1. HfVGe (I4/mmm), (001) surface, 7.2 Å film: DFT-LDA workfunction 3.51 eV
2. HInO2 (Pmn21, no. 31): DFT (PBE) calculated band gap 2.13 eV [measured: optical gap = 3.7 eV (at an unstated temperature, by diffuse reflectance, on a powder)]
3. AgAl2Ni (R-3m, no. 166): WC K_0 129 GPa
4. cobalt (Fm-3m, no. 225), substitutional vanadium dopant, substituted fraction x = 1/27: MACE-MPA-0 (machine-learned potential) substitution energy -0.16 eV
5. GaMnNi2(1 0 0) (I4/mmm, no. 139), film 7.5 angstroms in thickness: r2SCAN meta-GGA workfunction 4.45 eV
6. PdNiSi4 (R-3m), (11-20) surface, 3.9 Å film: DFT (PBEsol) average nearest-neighbor distance ⟨d_NN⟩ 2.355 Å, height difference between the highest and lowest nuclei in the film 2.259 Å, minimum atomic pair distance r_min 2.286 Å
7. CoNi2 (P-3m1), (0001) surface, 18.0 Å film: DFT (PBEsol) E_surf 2.20 J/m²
8. HfZrSiGeO8 (I-4m2): DFT (PBE) effective mass of electrons 0.76 m_0
9. AgGaTe2 (I-42d): r2SCAN+rVV10 calculated largest E_g near the Fermi energy 0.727 eV, calculated energy separation between the highest filled and lowest empty states 0.727 eV [measured: band gap = 1.15 eV]
10. CdHg2Te3, (010)-oriented slab, ≈14-Å-thick layer, film plane {110} in the underlying cubic frame, outermost Te exchanged for Se: DFT (PBEsol) average nearest-neighbor distance ⟨d_NN⟩ 2.711 Å, thickness d from the bottommost to the topmost atom 11.40 Å, substituent–host nearest-neighbor distance in the film 2.618 Å
11. Al5As6Ga(10-10) (P31m, no. 157), film 6.1 angstroms in thickness: DFT (PBEsol) E_vac − E_CBM 4.57 eV
12. molybdenum(VI) oxide (Pm-3m, no. 221), neutral Mo_i, O-rich environment, 32 atoms per supercell: DFT (PBEsol) (remark: doubtful) formation energy 8.25 eV
13. MgHgZn3S5 (R3m): DFT (PBEsol) E_f -0.79 eV per atom
14. Au7W (Im-3m, no. 229): WC (remark: doubtful) DOS within ~0.4 eV of E_F 1.014 states/eV per atom
15. AlAs3BGa(11-20) (P3m1, no. 156), film 7.7 angstroms in thickness: r2SCAN meta-GGA E_surf 0.60 J/m²
16. anti-La2O3-type Mg3Sb2, neutral Va_Sb, (0001) biaxial strain ε = -1.5%, 45-atom cell, Mg-rich limit: DFT-LDA (remark: doubtful: it includes the strain energy of another functional's geometry) formation energy 1.10 eV
17. aluminium chloride (C2/m, no. 12), ultrathin sheet, 3-layer: HSE06@PBE calculated band gap 6.78 eV
18. HfO8TiZr2 (Cmm2, no. 35), neutral Ti_Zr (site 1 of 2), simulation box of 24 atoms: PBEsol+U (remark: doubtful) calculated largest E_g near the Fermi energy 2.402 eV, calculated energy separation between the highest filled and lowest empty states 2.402 eV
19. BN2Sc (P3m1, no. 156): r2SCAN meta-GGA calculated band gap 2.39 eV
20. CGe2Si5 (R3m, no. 160), As_Ge (site 2 of 2), substituted fraction x = 1/8: WC DOS within ~0.4 eV of E_F 0.118 states/eV per atom
21. BiSbSnTe4 (R3m, no. 160), ultrathin sheet, 1 layer thick: HSE06 hybrid DFT calculated band gap 0.91 eV
22. Heusler GeLiPd2 (Fm-3m, no. 225), neutral Va_Ge, 32-atom cell, μ_i = μ_i(pure element): PET-OMat-S (machine-learned potential) formation energy 1.91 eV
23. CdMg3O6Zn2 (P31m, no. 157): r2SCAN meta-GGA volume per atom 12.5 Å³/atom
24. rhombohedral LAO: r2SCAN meta-GGA volume per atom 10.9 Å³/atom [measured: volume = 11.05 Å³/atom (diffraction)]
25. F4MgNi(1 0 0) (Cmmm, no. 65), film 9.9 angstroms in thickness: DFT (PBE) E_vac − E_CBM 6.64 eV
26. yttrium orthoaluminate (R32, no. 155): MACE-MPA-0+D3(BJ) (machine-learned potential) volume per atom 11.5 Å³/atom [measured: YAlO3 (P63/mmc): volume = 12.34 Å³/atom (diffraction)]
27. As4Cd2KRbY2 (Cm, no. 8): PET-MAD-S 1.6 (machine-learned potential) K_0 47 GPa
28. Ge2Si2TiV(1 0 0) (C2, no. 5), film 4.2 angstroms in thickness: DFT (PBEsol) average nearest-neighbor distance ⟨d_NN⟩ 2.530 Å, height difference between the highest and lowest nuclei in the film 2.528 Å, minimum atomic pair distance r_min 2.519 Å
29. As4OsRu (P2/m, no. 10): HSE06 hybrid DFT calculated band gap 1.20 eV
30. GeO12Si4Sn (C2, no. 5): rigid-ion Morse (force field) θ_D from the mean sound velocity 353.9 K
31. 4H-silver(10-10) (P63/mmc, no. 194), film 9.9 angstroms in thickness: MACE-MPA-0 (machine-learned potential) E_surf 0.73 J/m² [measured: Ag (Fm-3m): mean surface energy = 1.14 J/m² (crystal-vapor)]
32. ordered W0.5Mo0.5Se2 (Pmma, no. 51), ultrathin sheet, 1 layer thick: PET-OMat-S (machine-learned potential) (remark: doubtful: it includes the strain energy of another functional's geometry) E_f -0.61 eV per atom